Computed values

Compound  Symmetry  System  Method  Remark  Theoretical band gap [eV]  measured
lanthanum zirconate (La2Zr2O7)  No. 227  uniaxial [001] strain of +4.5%, laterally clamped  r2SCAN  -  4.43  -
MgZnO2  No. 156  +2.4% uniaxial deformation along [0001]  r2SCAN  -  2.18  Mg0.5Zn0.5O (alloy): band gap = 4.5 eV (film)
AgLi2Sb  Fm-3m  -  HSEsol  -  0.00  -
MnFeCo6  P4/mmm  on the lattice of MnFePt6  revPBE  -  0.00  -
Ba2Ge  Pnma  -  PBE  -  0.00  -
manganese chromite (MnCr2O4)  No. 216  (001) plane strained biaxially by +2%  HSE06  -  3.66  unstrained MnCr2O4 (Fd-3m): band gap = 2.5 eV (single crystal, 10 K, optical conductivity onset from reflectivity)
HfZr2TiO8  No. 35  (001) plane strained biaxially by +2.4%  WC  -  2.52  -
rhombohedral lanthanum manganite  -  magnetic ordering: ferromagnetic  PBEsol  -  0.00  LaMnO3 (perovskite, Pnma): band gap = 1.1 eV
GaAl2N3  No. 119  -  HSE06@PBE  -  4.56  GaAl2N3 (alloy, P63mc): band gap = 4.87 eV (film, optical transmittance and reflectance)
TiVGe2Si2  No. 5  [010], [100] shear strain component = +3.6%  RPBE  -  0.00  -
Sc2Y2AlN5  No. 107  -  SCAN  -  0.48  -
lithium tantalate (LiTaO3)  No. 167  -  PBEsol  -  3.28  LiTaO3 (R3c): band gap = 4.8 eV (powder, UV-vis diffuse reflectance)
Ba2ZrTiO6  No. 123  (001) plane strained biaxially by +1.5%  PBEsol  -  2.11  unstrained Ba2ZrTiO6 (alloy, Pm-3m): band gap = 3.3 eV (diffuse reflectance)
In6SbAs5  No. 156  uniaxial [0001] strain of -3%, laterally clamped  r²SCANh  doubtful: the run may have ended in a false, metastable or unconverged electronic or spin state  0.17  -
BeMnN2  No. 194  -  TPSS  -  0.00  -
Y3Si6N11  P4bm  -2.25% biaxial strain in the (110) plane  HSE06@PBE  -  4.39  -
tin disulfide (SnS2)  -  2D sheet  rev-vdW-DF2  -  1.47  -
AgCuAl6  No. 123  (001) plane strained biaxially by -0.8%  LDA  -  0.00  -
ScGe2SbTe5  No. 156  +1.6% uniaxial deformation along [1-100]  rSCAN  -  0.35  -
Ca2AgSn  Amm2  -  LAK  -  0.00  -
FeCoNi2Si8  No. 8  -  AM05  -  0.00  -
MoSSe  No. 187  -  HSE06@PBE  -  1.18  MoSSe (P3m1): band gap = 1.96 eV (film, 1 layer, 13 K, scanning tunnelling spectroscopy)
orthorhombic barium bromide  No. 62  -  HSE06@PBE  -  5.34  -
Sn5Si6  No. 15  under 8 GPa pressure  PBEsol  -  0.00  -